antiperovskite Ca3NSb, -2% biaxial strain in the (111) plane by r²SCAN → atomic volume 22.2 A^3/atom; vs experimental value: unstrained Ca3NSb (Pm-3m): volume 22.87 Å³/atom (diffraction)
MAX-phase Ti2CGe, +0.75% uniaxial strain along [0001] by RPBE → atomic volume 13.8 A^3/atom
infinite-layer CuCaO2, at 10 GPa by PET-OMAD-S (machine-learned potential) → atomic volume 10.7 A^3/atom
rock-salt LiH by GGA-PBE → atomic volume 8.1 A^3/atom; vs experimental value: volume 8.45 Å³/atom (diffraction)